Simulation summary

compound; space group; case; theory; remark; result; expt.
InSbSe; No. 12; -; r2SCAN+rVV10; -; "density 6.15 g/cm³; energy above competing phases 87 meV/atom; cohesive energy 3.06 eV/atom; states at Fermi level 0.28 per eV per atom"; -
ordered Sc0.25Ga0.75N; No. 8; -; DFT-r2SCAN; -; "density 5.31 g/cm³; energy above competing phases 135 meV/atom; cohesive energy 4.86 eV/atom"; -
Bi4O7; P-1; -; r2SCAN+rVV10; -; volume 15.4 Å³ per atom; volume 15.47 Å³/atom (diffraction)
TaRhGa intermetallic; No. 194; (10-10) surface; DFT-r2SCAN; -; surface energy 2.17 J/m²; -
cadmium zinc telluride (Cd2ZnTe3); No. 9; Li dopant on a Cd site; a hydrogen-like model (on r2SCAN+rVV10's band mass); a hydrogen-like estimate; "defect's acceptor level, above the valence-band top 0.05 eV; defect's deepest level, from the nearer band edge 0.05 eV"; -
tristrontium aluminate; No. 148; -; DFT-HSE06; -; volume 15.3 Å³ per atom; -
nickel iron gallium oxide (NiFeGaO4); No. 91; -; DFT-r2SCAN; -; bulk modulus 206 GPa; -
HgIn4P4S; No. 160; -; an optimally tuned hybrid (PBE-based); -; "tuned share of exact exchange at short range 23.7 %; spread of the Wannier function that it's tuned on 3.67 Å²"; -
RbEr2Cu3Se5; Cmcm; (150) surface; DFT-r2SCAN; -; surface energy 0.39 J/m²; -
yttrium iron germanide (YFe2Ge2); No. 139; (001) surface; DFT-r2SCAN; on the Y side of (001), next to Y; energy of H2O's fragments side by side in r2SCAN -2.10 eV; -
Dy3NTe3; P21/c; (11-1) surface; band alignment in G0W0 (on r2SCAN's bands); about 0.7 eV less on a face of like energy; limiting barrier from silicon by G0W0 -0.08 eV; -
Mg4Hg3PbSi8P16; No. 82; -; r2SCANh; -; volume 21.3 Å³ per atom; -
Ag16Cu8NiO4(PO4)7; No. 1; -; DFT-r2SCAN; -; bulk modulus 80 GPa; -
barium nickel rhenium oxide (Ba2NiReO6); No. 225; -; DFT-r2SCAN; -; calculated band gap 0.00 eV; -
1T-titanium(IV) sulfide; -; (0001) surface; r2SCAN+D4; -; ionization potential 6.08 eV; -
copper mercury aluminum telluride (CuHg2AlTe4); No. 82; -; DFT-r2SCAN; -; net moment 0.00 μB per atom; -
HoMgNi; Cmcm; (111) surface, no spin; DFT-r2SCAN; -; surface energy 1.12 J/m²; -
lead titanium oxide (Pb3Ti2O7); No. 139; -; DFT-r2SCAN; -; net moment 0.00 μB per atom; -
rock-salt beryllia; -; -; DFT-HSE06; -; energy of formation -2.37 eV per atom; BeO (α, P63mc): formation enthalpy -145.4 kcal/mol, or -3.153 eV/atom (298 K)
TbSnO3Cl; C2/m; -; DFT-r2SCAN; 4f moments left out; net moment 0.00 μB per atom; -
neodymium palladium antimonide (Nd2PdSb4); No. 115; -; r2SCAN+rVV10; 4f moments left out; net moment 0.00 μB per atom; -
A15 V3Pd; -; (111) surface; DFT-r2SCAN; -; surface energy 2.54 J/m²; -
barium zinc fluoride (Ba2Zn3F10); No. 12; -; DFT-r2SCAN; -; volume 13.6 Å³ per atom; -
CaRh2Ge2; I4/mmm; (001) surface; DFT-r2SCAN; -; surface energy 1.05 J/m²; -